Relaxed structures from a DFT study of Ru on Sb's site in Sb2Te3 (R-3m)

They can include metastable forms and reference structures, such as a clean host or a free molecule. Learned potentials proposed many of the starting structures, and made any amorphous part.

A periodic cell (RuSb19Te30, charge -1), relaxed in HSE06 with forces of up to 0.13 eV/Å left:
50
Lattice="10.7161 -3.7122 0 -4.2864 2.4748 -10.3073 0 14.8487 0" pbc="T T T"
Te -2.152 6.218 -10.287
Te 2.141 6.177 -10.298
Te -4.279 9.913 -10.297
Te 0.18 2.365 -10.151
Te 2.163 13.813 -10.169
Te 4.086 2.358 -10.142
Ru 2.113 1.223 -8.63
Sb 0.031 12.398 -8.364
Sb 4.273 12.405 -8.381
Sb -2.087 16.086 -8.357
Sb 6.361 1.225 -8.335
Sb 0.004 4.872 -8.335
Sb 4.264 4.891 -8.345
Sb 2.153 8.648 -8.313
Sb -2.115 8.653 -8.294
Sb 6.447 8.711 -8.29
Te 3.974 0.16 -7.019
Te 2.125 3.347 -7.014
Te 0.264 14.978 -7.015
Te 6.4 3.704 -6.66
Te 4.249 7.429 -6.655
Te 2.138 11.187 -6.682
Te -2.159 3.685 -6.636
Te 0.008 7.424 -6.628
Te -2.132 11.221 -6.621
Te 6.433 11.176 -6.643
Te 6.449 -1.226 -3.687
Te 8.595 9.89 -3.671
Te 0.059 2.482 -3.555
Te 4.311 2.49 -3.602
Te 8.587 2.461 -3.608
Te 2.103 6.153 -3.573
Te 6.439 6.207 -3.606
Te 0.013 9.873 -3.628
Te 4.295 9.897 -3.643
Te 2.181 13.627 -3.639
Sb 2.156 1.239 -1.959
Sb 6.439 1.24 -1.958
Sb 6.417 8.671 -2.009
Sb -0.016 12.373 -1.97
Sb 4.307 12.391 -1.999
Sb 8.596 -2.489 -1.946
Sb -0.002 5.006 -1.896
Sb 4.244 4.959 -1.863
Sb 8.558 4.975 -1.906
Sb 2.111 8.68 -1.897
Te -0.003 0.013 -0.041
Te 4.285 7.403 -0.009
Te 8.576 7.422 -0.017
Te 2.139 11.149 -0.015

A periodic cell (RuSb19Te30, charge +2, net moment 3 μB), relaxed in HSE06:
50
Lattice="10.7161 -3.7122 0 -4.2864 2.4748 -10.3073 0 14.8487 0" pbc="T T T"
Te -2.169 6.227 -10.291
Te 2.125 6.184 -10.273
Te 6.432 6.213 -10.281
Te 2.148 13.847 -10.154
Te 0.198 2.342 -10.141
Te 4.058 2.369 -10.086
Ru 2.125 1.215 -8.628
Sb 4.258 12.384 -8.37
Sb -2.128 16.108 -8.356
Sb 6.373 1.241 -8.333
Sb -0.031 4.897 -8.322
Sb 4.265 4.926 -8.304
Sb 2.14 8.644 -8.303
Sb -2.13 8.664 -8.302
Sb 6.43 8.704 -8.29
Sb 0.02 12.392 -8.34
Te 3.978 0.157 -6.995
Te 2.103 3.354 -6.993
Te 0.263 15.008 -6.993
Te 2.123 11.188 -6.667
Te -2.181 3.689 -6.639
Te 6.397 3.713 -6.65
Te -0.012 7.395 -6.63
Te 4.252 7.448 -6.616
Te -2.143 11.203 -6.627
Te 6.413 11.2 -6.639
Te 6.465 -1.2 -3.694
Te 4.285 9.887 -3.676
Te 8.614 9.951 -3.679
Te 2.18 13.625 -3.659
Te 0.057 2.507 -3.58
Te 4.32 2.483 -3.602
Te 8.566 2.485 -3.609
Te 2.08 6.162 -3.553
Te 6.438 6.239 -3.603
Te -0.012 9.888 -3.618
Sb 8.589 -2.465 -1.971
Sb 2.13 1.226 -1.975
Sb 6.43 1.25 -1.985
Sb 6.43 8.675 -2.045
Sb 0.004 12.375 -1.963
Sb 4.31 12.378 -2.026
Sb -0.004 5.029 -1.889
Sb 8.562 4.995 -1.9
Sb 2.116 8.695 -1.901
Sb 4.263 4.967 -1.834
Te 10.705 -3.69 -0.019
Te 4.294 7.427 -0.005
Te 8.57 7.428 -0.004
Te 2.142 11.166 -0.016

A periodic cell (RuSb19Te30, charge +2, net moment 1 μB), relaxed in HSE06:
50
Lattice="10.7161 -3.7122 0 -4.2864 2.4748 -10.3073 0 14.8487 0" pbc="T T T"
Te -2.186 6.233 -10.285
Te 2.12 6.182 -10.273
Te 6.43 6.218 -10.285
Te -0.016 9.874 -10.305
Te 0.196 2.347 -10.103
Te 4.072 2.371 -10.092
Te 2.161 13.848 -10.123
Ru 2.125 1.24 -8.592
Sb 4.261 12.386 -8.372
Sb -2.13 16.109 -8.357
Sb 6.35 1.238 -8.322
Sb -0.037 4.905 -8.311
Sb 4.249 4.912 -8.278
Sb 2.141 8.64 -8.287
Sb -2.141 8.679 -8.28
Sb 6.438 8.711 -8.273
Sb 0.022 12.389 -8.338
Te 3.976 0.141 -6.975
Te 2.092 3.371 -6.961
Te 0.259 14.994 -6.993
Te 2.128 11.193 -6.66
Te -2.171 3.682 -6.627
Te 6.381 3.715 -6.633
Te -0.01 7.418 -6.612
Te 4.264 7.483 -6.598
Te -2.144 11.235 -6.59
Te 6.435 11.208 -6.623
Te 6.437 -1.207 -3.709
Te 4.3 9.907 -3.686
Te 8.616 9.883 -3.718
Te 2.192 13.607 -3.665
Te 0.056 2.502 -3.6
Te 4.297 2.489 -3.631
Te 8.556 2.478 -3.634
Te 2.11 6.185 -3.57
Te 6.421 6.207 -3.632
Te -0.007 9.873 -3.633
Sb 6.447 8.65 -2.084
Sb 8.591 -2.48 -1.995
Sb 2.144 1.25 -2.012
Sb 6.427 1.256 -2.018
Sb 0.014 12.362 -1.971
Sb 4.326 12.378 -2.022
Sb 0.015 5.04 -1.919
Sb 8.564 4.993 -1.921
Sb 2.124 8.684 -1.902
Sb 4.261 4.981 -1.829
Te 10.694 -3.682 -0.024
Te 8.566 7.423 -0.011
Te 2.139 11.167 -0.002

A periodic cell (RuSb19Te30, charge +1), relaxed in HSE06:
50
Lattice="10.7161 -3.7122 0 -4.2864 2.4748 -10.3073 0 14.8487 0" pbc="T T T"
Te -2.164 6.221 -10.291
Te 2.135 6.16 -10.302
Te 6.426 6.213 -10.279
Te -2.162 13.63 -10.299
Te 4.076 2.36 -10.152
Te 0.184 2.34 -10.114
Te 2.156 13.84 -10.112
Ru 2.116 1.224 -8.583
Sb 0.035 12.378 -8.375
Sb 4.277 12.366 -8.365
Sb -2.1 16.103 -8.354
Sb 6.343 1.22 -8.33
Sb -0.057 4.89 -8.301
Sb 4.246 4.908 -8.294
Sb 2.145 8.638 -8.303
Sb -2.144 8.667 -8.27
Sb 6.451 8.713 -8.267
Te 3.977 0.129 -6.995
Te 2.092 3.362 -6.99
Te 0.269 14.971 -7
Te 2.126 11.167 -6.667
Te -2.177 3.689 -6.603
Te 6.385 3.71 -6.631
Te -0.009 7.399 -6.614
Te 4.255 7.445 -6.614
Te -2.134 11.22 -6.587
Te 6.418 11.196 -6.604
Te 6.445 -1.227 -3.717
Te 4.291 2.495 -3.653
Te 4.29 9.908 -3.674
Te 8.606 9.857 -3.726
Te 2.209 13.606 -3.669
Te 0.043 2.497 -3.573
Te 8.58 2.454 -3.625
Te 2.104 6.182 -3.571
Te 6.428 6.198 -3.636
Te 0.009 9.863 -3.645
Sb 6.444 8.647 -2.075
Sb 8.61 -2.472 -1.974
Sb 2.162 1.253 -2
Sb 6.436 1.256 -2
Sb 0.01 12.366 -2.009
Sb 4.337 12.398 -2.009
Sb 0.008 5.036 -1.881
Sb 4.255 4.963 -1.869
Sb 8.563 4.973 -1.913
Sb 2.137 8.687 -1.91
Te -0.018 0.023 -0.04
Te 4.276 7.382 -0.006
Te 8.57 7.411 -0.014

A periodic cell (RuSb19Te30, charge +1, net moment 2 μB), relaxed in DD-RSH-CAM:
50
Lattice="10.7161 -3.7122 0 -4.2864 2.4748 -10.3073 0 14.8487 0" pbc="T T T"
Te -2.171 6.212 -10.272
Te 2.134 6.168 -10.279
Te 6.436 6.198 -10.275
Te -0.005 9.872 -10.302
Te 2.163 13.822 -10.159
Te 0.182 2.348 -10.141
Te 4.083 2.362 -10.129
Ru 2.124 1.237 -8.615
Sb 0.032 12.382 -8.36
Sb 4.266 12.382 -8.374
Sb -2.126 16.095 -8.366
Sb 6.37 1.239 -8.322
Sb -0.016 4.9 -8.304
Sb 4.264 4.917 -8.29
Sb 2.152 8.647 -8.291
Sb -2.126 8.673 -8.265
Sb 6.448 8.697 -8.28
Te 3.966 0.149 -6.973
Te 2.103 3.354 -6.954
Te 0.268 14.987 -6.993
Te -2.18 3.687 -6.617
Te 6.399 3.709 -6.614
Te 0.004 7.412 -6.585
Te 4.271 7.455 -6.593
Te -2.133 11.227 -6.576
Te 2.133 11.185 -6.644
Te 6.434 11.191 -6.617
Te 6.441 -1.219 -3.738
Te 6.442 6.184 -3.653
Te 0.009 9.853 -3.661
Te 4.304 9.882 -3.709
Te 8.617 9.874 -3.731
Te 2.184 13.608 -3.686
Te 0.052 2.503 -3.605
Te 4.301 2.498 -3.633
Te 8.576 2.464 -3.636
Te 2.127 6.165 -3.595
Sb 6.444 8.648 -2.055
Sb 8.587 -2.481 -2.003
Sb 2.143 1.239 -1.989
Sb 6.424 1.246 -2.001
Sb 0.01 12.36 -1.99
Sb 4.317 12.368 -2.03
Sb 0.016 5.016 -1.902
Sb 4.274 4.97 -1.865
Sb 8.57 4.971 -1.921
Sb 2.136 8.674 -1.923
Te -0.011 0.015 -0.029
Te 8.568 7.424 -0.007
Te 2.143 11.152 -0.009

A periodic cell (RuSb19Te30, net moment 1 μB), relaxed in DD-RSH-CAM with forces of up to 0.11 eV/Å left:
50
Lattice="10.7161 -3.7122 0 -4.2864 2.4748 -10.3073 0 14.8487 0" pbc="T T T"
Te -2.157 6.211 -10.282
Te 2.139 6.166 -10.305
Te 6.429 6.198 -10.285
Te 4.087 2.367 -10.157
Te 2.161 13.824 -10.15
Te 0.18 2.355 -10.137
Ru 2.124 1.224 -8.605
Sb 0.036 12.38 -8.37
Sb 4.277 12.386 -8.381
Sb -2.1 16.094 -8.352
Sb 6.348 1.227 -8.325
Sb -0.03 4.89 -8.316
Sb 4.259 4.903 -8.316
Sb 2.15 8.645 -8.305
Sb -2.127 8.667 -8.276
Sb 6.451 8.703 -8.282
Te 3.966 0.143 -6.986
Te 2.107 3.351 -7.005
Te 0.269 14.972 -7.008
Te 2.136 11.173 -6.655
Te -2.178 3.698 -6.601
Te 6.398 3.712 -6.622
Te -0.001 7.405 -6.601
Te 4.261 7.436 -6.614
Te -2.131 11.221 -6.582
Te 6.413 11.191 -6.614
Te 6.45 -1.223 -3.748
Te 6.446 6.196 -3.663
Te 0.016 9.863 -3.668
Te 4.293 9.9 -3.704
Te 8.603 9.874 -3.737
Te 2.194 13.613 -3.69
Te 0.047 2.501 -3.6
Te 4.308 2.5 -3.648
Te 8.592 2.457 -3.646
Te 2.112 6.163 -3.6
Sb 8.598 -2.477 -1.984
Sb 2.162 1.24 -1.99
Sb 6.438 1.237 -1.981
Sb 6.43 8.665 -2.049
Sb 0 12.371 -2.006
Sb 4.322 12.393 -2.022
Sb -0.002 5.013 -1.9
Sb 4.262 4.967 -1.889
Sb 8.563 4.971 -1.927
Sb 2.133 8.68 -1.924
Te -0.003 0.017 -0.048
Te 4.283 7.4 -0.008
Te 8.575 7.425 -0.019
Te 2.134 11.151 -0.011

A periodic cell (RuSb19Te30, charge -1), relaxed in DD-RSH-CAM with forces of up to 0.10 eV/Å left:
50
Lattice="10.7161 -3.7122 0 -4.2864 2.4748 -10.3073 0 14.8487 0" pbc="T T T"
Te -2.156 6.214 -10.279
Te 2.14 6.175 -10.295
Te 6.434 6.198 -10.29
Te 0.175 2.366 -10.154
Te 2.162 13.809 -10.175
Te 4.089 2.361 -10.144
Ru 2.112 1.222 -8.622
Sb 0.031 12.395 -8.357
Sb 4.272 12.403 -8.374
Sb 6.363 1.228 -8.323
Sb 0.002 4.878 -8.324
Sb 4.265 4.896 -8.335
Sb -2.118 8.656 -8.28
Sb 2.153 8.65 -8.305
Sb 6.446 8.709 -8.283
Sb -2.091 16.088 -8.349
Te 3.97 0.162 -6.993
Te 2.122 3.341 -6.991
Te 0.264 14.979 -6.992
Te 2.136 11.186 -6.651
Te -2.163 3.691 -6.603
Te 6.399 3.708 -6.627
Te 0.007 7.421 -6.598
Te 4.251 7.43 -6.627
Te -2.133 11.225 -6.59
Te 6.427 11.182 -6.617
Te 6.447 -1.226 -3.722
Te 0.015 9.869 -3.656
Te 4.296 9.894 -3.674
Te 8.601 9.889 -3.704
Te 2.181 13.627 -3.67
Te 0.057 2.489 -3.583
Te 4.313 2.495 -3.625
Te 8.591 2.46 -3.633
Te 2.112 6.154 -3.601
Te 6.441 6.196 -3.637
Sb 8.595 -2.486 -1.963
Sb 2.158 1.237 -1.961
Sb 6.438 1.238 -1.963
Sb 6.421 8.674 -2.014
Sb -0.013 12.373 -1.982
Sb 4.304 12.39 -2.009
Sb -0.005 4.999 -1.9
Sb 4.249 4.96 -1.879
Sb 8.558 4.971 -1.918
Sb 2.117 8.676 -1.912
Te 0.001 0.013 -0.04
Te 4.285 7.406 -0.004
Te 8.574 7.425 -0.014
Te 2.141 11.152 -0.013

A periodic cell (RuSb19Te30, charge +2, net moment 3 μB), relaxed in DD-RSH-CAM:
50
Lattice="10.7161 -3.7122 0 -4.2864 2.4748 -10.3073 0 14.8487 0" pbc="T T T"
Te -2.173 6.221 -10.276
Te 2.122 6.175 -10.275
Te 6.419 6.203 -10.254
Te -0.021 9.894 -10.295
Te 4.274 9.911 -10.305
Te 0.179 2.366 -10.156
Te 4.089 2.38 -10.109
Te 2.164 13.832 -10.147
Ru 2.123 1.236 -8.628
Sb 4.271 12.38 -8.35
Sb -2.127 16.108 -8.357
Sb 6.361 1.244 -8.299
Sb -0.036 4.913 -8.318
Sb 4.254 4.943 -8.281
Sb 2.139 8.646 -8.301
Sb -2.14 8.671 -8.267
Sb 6.445 8.707 -8.29
Sb 0.025 12.365 -8.342
Te 3.96 0.141 -6.954
Te 0.256 14.99 -6.979
Te 2.074 3.36 -6.941
Te -2.172 3.686 -6.596
Te 6.393 3.73 -6.61
Te 0.003 7.401 -6.597
Te 4.28 7.471 -6.601
Te -2.136 11.224 -6.582
Te 2.131 11.175 -6.631
Te 6.427 11.196 -6.606
Te 6.423 -1.21 -3.745
Te 6.459 6.212 -3.662
Te 4.3 9.892 -3.714
Te 8.608 9.919 -3.722
Te 2.169 13.611 -3.677
Te 0.049 2.51 -3.592
Te 4.298 2.513 -3.618
Te 8.573 2.487 -3.638
Te 2.137 6.174 -3.58
Te -0.008 9.878 -3.648
Sb 6.424 8.65 -2.054
Sb 8.581 -2.466 -2.017
Sb 2.135 1.231 -1.976
Sb 6.42 1.247 -2.004
Sb 0.003 12.377 -1.967
Sb 4.308 12.38 -2.023
Sb 0.006 5.037 -1.913
Sb 4.273 4.97 -1.871
Sb 8.557 4.981 -1.916
Sb 2.128 8.694 -1.917
Te -0.013 0.034 -0.032
Te 2.141 11.167 -0.009

A periodic cell (RuSb19Te30, charge +2, net moment 1 μB), relaxed in DD-RSH-CAM:
50
Lattice="10.7161 -3.7122 0 -4.2864 2.4748 -10.3073 0 14.8487 0" pbc="T T T"
Te -2.185 6.226 -10.275
Te 2.129 6.172 -10.27
Te 6.427 6.216 -10.27
Te -0.009 9.87 -10.3
Te -2.152 13.64 -10.306
Te 0.181 2.345 -10.122
Te 4.07 2.376 -10.112
Te 2.166 13.841 -10.13
Ru 2.125 1.248 -8.587
Sb 4.259 12.381 -8.351
Sb 6.356 1.245 -8.3
Sb -0.028 4.908 -8.297
Sb 4.246 4.924 -8.267
Sb 2.133 8.645 -8.274
Sb -2.139 8.684 -8.258
Sb 6.437 8.704 -8.262
Sb 0.02 12.384 -8.344
Sb -2.137 16.105 -8.341
Te 3.966 0.146 -6.951
Te 0.272 14.992 -6.967
Te 2.09 3.37 -6.935
Te -2.175 3.695 -6.6
Te 6.393 3.726 -6.597
Te -0.011 7.414 -6.576
Te 4.265 7.484 -6.563
Te -2.137 11.239 -6.555
Te 2.121 11.199 -6.626
Te 6.437 11.204 -6.589
Te 8.62 9.865 -3.752
Te 6.43 -1.209 -3.748
Te 4.287 2.505 -3.656
Te 8.563 2.471 -3.655
Te 6.424 6.191 -3.666
Te 0.003 9.868 -3.664
Te 4.3 9.892 -3.723
Te 2.2 13.613 -3.694
Te 0.044 2.521 -3.625
Te 2.118 6.191 -3.6
Sb 6.445 8.646 -2.08
Sb 8.579 -2.476 -2.021
Sb 2.136 1.251 -2.004
Sb 6.416 1.258 -2.024
Sb 0.018 12.373 -1.986
Sb 4.326 12.376 -2.031
Sb 0.01 5.032 -1.922
Sb 4.264 4.973 -1.871
Sb 8.567 4.987 -1.942
Sb 2.136 8.686 -1.923
Te 10.696 -3.676 -0.025
Te 8.565 7.426 -0.004

A periodic cell (RuSb19Te30, charge +1), relaxed in DD-RSH-CAM:
50
Lattice="10.7161 -3.7122 0 -4.2864 2.4748 -10.3073 0 14.8487 0" pbc="T T T"
Te -2.168 6.218 -10.284
Te 2.135 6.16 -10.299
Te 6.424 6.212 -10.272
Te -2.159 13.631 -10.298
Te 4.08 2.365 -10.155
Te 0.18 2.343 -10.118
Te 2.16 13.834 -10.118
Ru 2.116 1.224 -8.575
Sb 0.032 12.378 -8.365
Sb 4.277 12.369 -8.355
Sb 6.344 1.222 -8.318
Sb -0.053 4.892 -8.292
Sb 4.243 4.91 -8.284
Sb 2.141 8.641 -8.291
Sb -2.146 8.668 -8.257
Sb 6.446 8.712 -8.258
Sb -2.104 16.1 -8.343
Te 3.974 0.132 -6.97
Te 2.087 3.353 -6.967
Te 0.271 14.97 -6.979
Te -2.179 3.689 -6.577
Te 6.383 3.713 -6.602
Te -0.012 7.405 -6.582
Te 4.254 7.448 -6.585
Te -2.134 11.225 -6.559
Te 2.125 11.168 -6.639
Te 6.424 11.197 -6.576
Te 8.614 9.854 -3.757
Te 6.442 -1.229 -3.745
Te 4.29 2.501 -3.675
Te 6.429 6.185 -3.666
Te 0.014 9.859 -3.674
Te 4.295 9.899 -3.704
Te 2.211 13.612 -3.696
Te 0.04 2.512 -3.601
Te 8.583 2.454 -3.649
Te 2.11 6.185 -3.598
Sb 6.447 8.646 -2.081
Sb 8.607 -2.47 -1.991
Sb 2.162 1.252 -2.002
Sb 6.433 1.254 -2.007
Sb 0.014 12.368 -2.022
Sb 4.334 12.394 -2.017
Sb 0.002 5.027 -1.885
Sb 4.256 4.962 -1.888
Sb 8.563 4.971 -1.929
Sb 2.142 8.682 -1.923
Te -0.012 0.022 -0.04
Te 4.279 7.383 -0.003
Te 8.569 7.414 -0.013
